Simulation summary

Formula; Symmetry; System; Functional; Remark; Result; experimental value
4H-silicon carbide; P6₃mc, hexagonal; -0.75% (0001) biaxial strain; DFT-PBE; without LO-TO splitting; highest-frequency Γ mode without LO–TO splitting 902 cm^-1; unstrained SiC (3-layer polytype, F-43m): highest zone-centre phonon = 795 cm⁻¹ (Raman)
ordered VS₁.₅Te₀.₅; P3m1, trigonal; constrained to the Mo₂S₃Te lattice; HSEsol; -; theoretical band gap 0.00 eV; -